DFT results

- triclinic Ge13SiC2 (P1, #1), Pb substituting for Ge (site 2 of 13), 1 out of 26: MS0 (remark: doubtful: it includes the strain energy of another functional's geometry) ΔE_sub 0.48 eV
- orthorhombic CdHg2SeTe2(1 0 0) slab (Cmc21, #36), 6.7 Å thick: HISS+SOC (remark: doubtful: it includes the strain energy of another functional's geometry) γ_surf 0.16 J/m2
- orthorhombic InAl2As3 (Pmn21, #31), Pb substituting for In, 1 out of 4: r2SCAN meta-GGA (remark: doubtful) ΔE_sub 1.47 eV
- double perovskite Ca2FeOsO6 (P21/c, #14), neutral F in an interstitial position, 40 atoms per supercell, pure elements as reference: r²SCAN+rVV10 (remark: doubtful: the cells may be in different spin or electronic states, so their differences needn't come from the stated change) formation energy -1.30 eV
- monoclinic Bi3SbSe3Te3 (Cm, #8), neutral antisite Sb on the Bi sublattice (site 1 of 3), 30 atoms per supercell, pure elements as reference: rVV10 formation energy 0.26 eV
- hexagonal YRhZn(10-10) slab (P-62m, #189), 6.1 Å thick: DFT (PBEsol) DOS within ~0.2 eV of EF 0.541 states/eV per atom
- Ruddlesden-Popper Ba2SnO4, Br substituting for O (next to 1 Sn), 1 out of 20: DFT (PBEsol) ΔE_sub 3.32 eV
- InGaSe3 (Cmc21): r²SCAN+D3(BJ) atomic volume 25.6 A^3/atom
- hexagonal MnFe6Ga (P-6m2, #187), neutral antisite Ga on the Fe sublattice (site 2 of 2), 24 atoms per supercell, pure elements as reference: r2SCAN meta-GGA formation energy -0.50 eV
- orthorhombic Ba2VN3 (Cmcm, #63), neutral N vacancy (5-fold site), simulation box of 36 atoms: r²SCAN+rVV10 (remark: doubtful: the moment doesn't fit the electron count, so bands are partly filled on this k-mesh) total spin moment per cell 0.833 μ_B, largest atomic spin magnetic moment 0.148 μ_B
- tetragonal Be2Zn3SSe4 (I-4m2, #119), neutral native Be interstitial, 50 atoms per supercell, pure elements as reference: r2SCAN meta-GGA formation energy 3.46 eV
- rhombohedral ZrTi6Si4 (R-3m, #166): DFT (PBEsol) ΔHf -0.70 eV per atom
- rhombohedral Zr6RuIn(10-10) slab (R-3, #148), 9.3 Å thick: r2SCAN meta-GGA vacuum work function 3.64 eV
- tetragonal Ru4Ir4Ni(1 1 0) slab (I4/mmm, #139), 11.3 Å thick: HSE12s (remark: doubtful: it includes the strain energy of another functional's geometry) γ_surf 3.76 J/m2
- orthorhombic K2AgVS4 (Fddd, #70): r2SCAN meta-GGA atomic volume 26.3 A^3/atom [experiment: volume 26.18 Å³/atom (diffraction)]
- orthorhombic WSi3O8 (Immm, #71): RPA@r²SCAN ΔHf -2.49 eV per atom
- tetragonal Ir4CoAl5(1 1 0) slab (P4/mmm, #123), 6.3 Å thick: HSE12s DOS within ~0.2 eV of EF 0.351 states/eV per atom, spin polarization near the Fermi level 6.64 %
- orthorhombic Ti5TaRu6(0 0 1) slab (Immm, #71), 6.5 Å thick: HSE06 hybrid DFT (remark: doubtful: it includes the strain energy of another functional's geometry) γ_surf 2.93 J/m2
- monoclinic In5Ga2AsSb6 (Cm, #8): DFT (PBEsol) ΔHf -0.08 eV per atom
- inverse Heusler Fe2CoGe, Si substituting for Ge, 1 out of 8: PBEsol+DMFT maximum dynamically screened moment of a d shell in the paramagnetic state 2.510 μ_B, largest instantaneous d-electron local moment 2.719 μ_B
- Cd2Hg3S3Se2 (Imm2), Sb substituting for Se (site 2 of 2), 1 in 6: TM (remark: doubtful: the moment doesn't fit the electron count, so bands are partly filled on this k-mesh) calculated HOMO-LUMO energy gap ΔEHL 0.000 eV
- hexagonal Mg3Ir2RhSn3 (P-62m, #189), neutral Ir vacancy, simulation box of 27 atoms: r2SCAN meta-GGA DOS within ~0.4 eV of EF 0.419 states/eV per atom
- monoclinic MgSn2ZnO4 (Pm, #6), neutral O vacancy (site 1 of 4), 32 atoms per supercell, pure elements as reference: r²SCAN+D3(BJ) formation energy 4.51 eV
- hexagonal Zr6AlAs2 (P-62m, #189): DFT (PBEsol) single-crystal elastic constant C33 177.9 GPa, single-crystal elastic constant C44 78.14 GPa, Poisson's ratio (Hill) 0.276, aggregate compressional wave velocity VP 5.652 km/s, polycrystalline shear wave velocity 3.144 km/s, Debye characteristic temperature from elastic data 385.6 K